Q: What does PBEsol give for HfTaZr (space group Imma)?
A: The average volume per atom is 20.7 Å³/atom.

Task: estimate the r2SCAN+D3(BJ) result for C4H12I4N2 (space group P-1).
Answer: average volume per atom 14.4 Å³/atom
In the lab, C4H12I4N2 (P-1) shows a volume of 14.74 Å³/atom (295 K, diffraction).